First-principles data

formula  space group  system  theory  remark  result  measured
body-centered cubic strontium  -  -  DFT (PBE)  -  average volume per atom 54.1 Å³/atom  Sr (Fm-3m): volume = 56.32 Å³/atom (diffraction)
TaMoSe2Te2  P1  P substituting for Se (site 3 of 4), 1 in 8  DFT (PBE)  doubtful  electronic density of states near the Fermi level (within about 0.4 eV) 0.540 states/eV per atom  -
monoclinic zirconium dioxide  -  (100) slab, thickness t = 5.1 Å  DFT (PBEsol)  -  nearest-neighbor distance averaged over all atoms 2.001 angstrom; height difference between the highest and lowest nuclei in the film 4.208 angstrom; separation of the closest pair of atoms 1.933 angstrom  -
Al2Cu  P-3m1  +2% biaxial strain in the (0001) plane ({111} of the parent cubic lattice)  DFT (PBEsol)  -  electronic density of states near the Fermi level (within about 0.4 eV) 0.299 states/eV per atom  -